Calculated properties

Calculations on NaCuO (I4/mmm) (+1% equibiaxial strain in (001)) with DFT-PBEsol yield an a-axis length of 8.836 angstrom, a lattice parameter c of 4.666 angstrom, a calculated density of 3.739 g/cm³, a mean nearest-neighbour (NN) spacing of 2.003 angstrom, a minimum first-shell distance around Na of 2.351 angstrom and a maximum distance from Na to its first-shell neighbors of 2.392 angstrom. Experimentally, unstrained NaCuO (I4/mmm) has a = 8.87, c = 4.67 Å (diffraction).
With DFT-PBEsol, we obtain for ordered Sn0.5Si0.5O2 (C222_1) an a-axis length of 7.192 angstrom, a b lattice parameter of 7.215 angstrom, a lattice parameter c of 7.469 angstrom, a calculated density of 3.613 g/cm³, a mean nearest-neighbour (NN) spacing of 1.693 angstrom and a minimum first-shell distance around O of 1.644 angstrom.
Calculations on SnSiGe2 (R3m) with DFT-PBE yield an a-axis length of 4.175 angstrom, a lattice parameter c of 20.54 angstrom, a calculated density of 4.694 g/cm³ and a mean nearest-neighbour (NN) spacing of 2.491 angstrom.
With DFT-r2SCAN, we obtain for Ba2BiNbO6 (Amm2) an a-axis length of 8.287 angstrom, a b lattice parameter of 6.346 angstrom, a lattice parameter c of 6.437 angstrom, a calculated density of 6.597 g/cm³ and a mean nearest-neighbour (NN) spacing of 2.145 angstrom.
Calculations on magnesium gallate (R3m) with DFT-PBEsol yield an a-axis length of 5.891 angstrom, a lattice parameter c of 14.38 angstrom, a calculated density of 5.249 g/cm³, a mean nearest-neighbour (NN) spacing of 1.934 angstrom and a minimum distance from Ga to any other atom of 1.889 angstrom. Experiment gives MgGa2O4 (inverse spinel, Fd-3m) a density of 5.33 g/cm³.
With DFT-PBEsol, we obtain for CoCuAl (F-43m) an a-axis length of 5.458 angstrom, a calculated density of 6.105 g/cm³ and a mean nearest-neighbour (NN) spacing of 2.364 angstrom.
Calculations on HfSnSi2O8 (P2) (+1% biaxial strain in the (010) plane) with DFT-PBE yield an a-axis length of 5.376 angstrom, a b lattice parameter of 5.335 angstrom, a lattice parameter c of 5.377 angstrom, a calculated density of 5.842 g/cm³, a mean nearest-neighbour (NN) spacing of 1.843 angstrom and a minimum first-shell distance around Si of 1.794 angstrom.
With DFT-PBE, we obtain for La2NiIn5Ga5 (I-4m2) (+1.6% equibiaxial strain in (001)) an a-axis length of 4.685 angstrom, a lattice parameter c of 28.77 angstrom, a calculated density of 6.623 g/cm³, a mean nearest-neighbour (NN) spacing of 2.776 angstrom, a minimum first-shell distance around Ni of 2.652 angstrom and a maximum distance from Ni to its first-shell neighbors of 2.653 angstrom.
With DFT-PBEsol, we obtain for L10 PdZn (P4/mmm) (-0.8% axial strain in the [001] direction) an a-axis length of 2.861 angstrom, a lattice parameter c of 3.345 angstrom, a calculated density of 10.42 g/cm³, a mean nearest-neighbour (NN) spacing of 2.625 angstrom, a minimum first-shell distance around Pd of 2.625 angstrom and a maximum distance from Pd to its first-shell neighbors of 2.861 angstrom. In experiments on unstrained PdZn (P4/mmm), a = 2.899, c = 3.346 Å (diffraction).
With DFT-PBEsol, we obtain for Pb2HfSnO6 (P4/mmm) (external pressure of 8 GPa) an a-axis length of 4.045 angstrom, a lattice parameter c of 8.024 angstrom, a calculated density of 10.21 g/cm³, a mean nearest-neighbour (NN) spacing of 2.176 angstrom, a minimum first-shell distance around Hf of 2.018 angstrom and a maximum distance from Hf to its first-shell neighbors of 2.023 angstrom.
Calculations on Eu2AlGe3 (Pnma) with PBE+U yield an a-axis length of 7.129 angstrom, a b lattice parameter of 4.422 angstrom and a lattice parameter c of 19.12 angstrom.
Calculations on CdSnGe2O7 (C2) (-1% axial strain in the [100] direction) with DFT-r2SCAN yield an a-axis length of 6.843 angstrom, a b lattice parameter of 8.699 angstrom, a lattice parameter c of 4.883 angstrom, a calculated density of 5.705 g/cm³, a mean nearest-neighbour (NN) spacing of 1.817 angstrom and a minimum first-shell distance around O of 1.741 angstrom.
Calculations on MoSSe (P-6m2) (-0.8% axial strain in the [1-100] direction) with PBE+D3(BJ) yield an a-axis length of 3.193 angstrom, a lattice parameter c of 12.41 angstrom, a calculated density of 6.243 g/cm³, a mean nearest-neighbour (NN) spacing of 2.458 angstrom, a minimum first-shell distance around Se of 2.510 angstrom and a maximum distance from Se to its first-shell neighbors of 2.516 angstrom.
With DFT-PBEsol, we obtain for Ge2Sb2SeTe4 (Cm) (-3% equibiaxial strain in (010)) an a-axis length of 12.86 angstrom, a b lattice parameter of 5.969 angstrom, a lattice parameter c of 9.056 angstrom, a calculated density of 6.561 g/cm³, a mean nearest-neighbour (NN) spacing of 2.800 angstrom and a minimum first-shell distance around Sb of 2.701 angstrom.
Calculations on ScInO3 (R32) (+0.8% axial strain in the [11-20] direction) with DFT-PBEsol yield an a-axis length of 5.406 angstrom, a lattice parameter c of 14.43 angstrom, a calculated density of 5.636 g/cm³, a mean nearest-neighbour (NN) spacing of 2.096 angstrom, a minimum first-shell distance around O of 2.069 angstrom and a maximum distance from O to its first-shell neighbors of 2.278 angstrom.
Calculations on Cs2CuSbF6 (P4/mmm) (external pressure of 10 GPa) with DFT-PBEsol yield an a-axis length of 4.296 angstrom, a lattice parameter c of 8.472 angstrom, a calculated density of 6.002 g/cm³, a mean nearest-neighbour (NN) spacing of 2.266 angstrom, a maximum distance from Cu to its first-shell neighbors of 2.148 angstrom and a volume change of -19.38 %.
With rev-vdW-DF2, we obtain for ordered Sn0.5Ge0.5Se0.5Te0.5 (Pmn2_1) (+0.75% axial strain in the [100] direction) an a-axis length of 4.185 angstrom, a b lattice parameter of 11.43 angstrom, a lattice parameter c of 4.688 angstrom, a calculated density of 5.895 g/cm³, a mean nearest-neighbour (NN) spacing of 2.775 angstrom and a minimum first-shell distance around Sn of 2.970 angstrom.
With DFT-r2SCAN, we obtain for NaSn2As2 (R-3m) an a-axis length of 4.028 angstrom, a lattice parameter c of 27.65 angstrom, a calculated density of 5.261 g/cm³ and a mean nearest-neighbour (NN) spacing of 2.769 angstrom. Experimentally, it has a = 4.004, c = 27.594 Å (trigonal layered, SnAs bilayers, hexagonal setting, powder XRD).
Calculations on ordered Sn0.8Ge0.2Se2 (P-3m1) (-1.2% axial strain in the [1-100] direction) with PBE+D3(BJ) yield an a-axis length of 3.762 angstrom, a lattice parameter c of 29.99 angstrom, a calculated density of 5.998 g/cm³, a mean nearest-neighbour (NN) spacing of 2.683 angstrom, a minimum first-shell distance around Se of 2.606 angstrom and a maximum distance from Se to its first-shell neighbors of 2.715 angstrom.
With DFT-PBE, we obtain for LiCdCoF6 (P-31c) (ferromagnetically ordered) an a-axis length of 5.166 angstrom, a lattice parameter c of 9.703 angstrom, a calculated density of 4.328 g/cm³ and a mean nearest-neighbour (NN) spacing of 1.988 angstrom. When LiCdCoF6 (P-31c) is measured, a = 5.086 Å (Guinier-de Wolff X-ray powder diffraction).
With DFT-r2SCAN, we obtain for InGa2Al3Sb6 (Pm) an a-axis length of 7.618 angstrom, a b lattice parameter of 4.405 angstrom, a lattice parameter c of 10.78 angstrom, a calculated density of 4.891 g/cm³, a mean nearest-neighbour (NN) spacing of 2.674 angstrom and a ∠(a, c) of the conventional cell of 90.02 degrees.
With DFT-PBE, we obtain for Ti4CoSn2 (I4/mcm) an a-axis length of 10.46 angstrom and a lattice parameter c of 4.794 angstrom.
With DFT-PBEsol, we obtain for Cd2NF (R-3m) (+1% uniaxial strain along [0001]) an a-axis length of 3.430 angstrom, a lattice parameter c of 16.70 angstrom, a calculated density of 7.553 g/cm³, a mean nearest-neighbour (NN) spacing of 2.365 angstrom, a minimum first-shell distance around F of 2.550 angstrom and a maximum distance from F to its first-shell neighbors of 2.550 angstrom.
Calculations on cobalt(II) selenide (P6_3/mmc) (+1.5% axial strain in the [0001] direction) with DFT-PBEsol yield an a-axis length of 3.538 angstrom, a lattice parameter c of 5.191 angstrom, a calculated density of 8.137 g/cm³, a mean nearest-neighbour (NN) spacing of 2.420 angstrom, a minimum first-shell distance around Co of 2.420 angstrom and a maximum distance from Co to its first-shell neighbors of 2.596 angstrom. In experiments on unstrained CoSe (NiAs type, P63/mmc), a = 3.629, c = 5.301 Å and the density is 7.65 g/cm³.
Calculations on AlB3N4 (R3m) (external pressure of 1 GPa) with rVV10 yield an a-axis length of 2.651 angstrom, a lattice parameter c of 37.91 angstrom, a calculated density of 2.493 g/cm³, a mean nearest-neighbour (NN) spacing of 1.563 angstrom, a minimum first-shell distance around B of 1.531 angstrom and a maximum distance from B to its first-shell neighbors of 1.531 angstrom.
With DFT-PBE, we obtain for ordered Cd0.5Zn0.5O (Cm) (+0.5% axial strain in the [010] direction) an a-axis length of 11.37 angstrom, a b lattice parameter of 3.427 angstrom, a lattice parameter c of 5.998 angstrom, a calculated density of 6.052 g/cm³, a mean nearest-neighbour (NN) spacing of 2.052 angstrom and a minimum first-shell distance around O of 1.985 angstrom.
Calculations on K2Ta4Cr2O13 (C2/m) with PBE+U yield an a-axis length of 16.61 angstrom, a b lattice parameter of 3.949 angstrom, a lattice parameter c of 9.723 angstrom and a ∠(a, c) of the conventional cell of 102.5 degrees.
Calculations on Th2In (I4/mcm) with DFT-r2SCAN yield an a-axis length of 7.848 angstrom, a lattice parameter c of 6.002 angstrom, a calculated density of 10.40 g/cm³ and a mean nearest-neighbour (NN) spacing of 3.224 angstrom. In experiments on Th2In (I4/mcm), a = 7.787, c = 6.113 Å.
Calculations on ZrPtAs2Cl2 (P2/m) (external pressure of 4.5 GPa) with r2SCAN+D3(BJ) yield an a-axis length of 5.942 angstrom, a b lattice parameter of 3.725 angstrom, a lattice parameter c of 6.300 angstrom, a calculated density of 6.979 g/cm³, a mean nearest-neighbour (NN) spacing of 2.464 angstrom and a minimum first-shell distance around Cl of 2.479 angstrom.
Calculations on Ba2TiSnO6 (P4/mmm) with DFT-PBE yield an a-axis length of 5.803 angstrom, a lattice parameter c of 4.126 angstrom, a calculated density of 6.421 g/cm³, a mean nearest-neighbour (NN) spacing of 2.197 angstrom, a minimum first-shell distance around Ba of 2.902 angstrom and a maximum distance from Ba to its first-shell neighbors of 2.910 angstrom.
With DFT-PBEsol, we obtain for In2GaAl2P5 (Cm) (+2.25% biaxial strain in the (100) plane) an a-axis length of 13.17 angstrom, a b lattice parameter of 4.062 angstrom, a lattice parameter c of 9.967 angstrom, a calculated density of 3.690 g/cm³, a mean nearest-neighbour (NN) spacing of 2.416 angstrom and a minimum first-shell distance around In of 2.537 angstrom.
Calculations on PbHgSeTe (P4/mmm) with DFT-PBEsol yield an a-axis length of 4.378 angstrom, a lattice parameter c of 5.902 angstrom, a calculated density of 9.016 g/cm³, a mean nearest-neighbour (NN) spacing of 2.951 angstrom, a minimum first-shell distance around Hg of 2.951 angstrom and a maximum distance from Hg to its first-shell neighbors of 3.096 angstrom.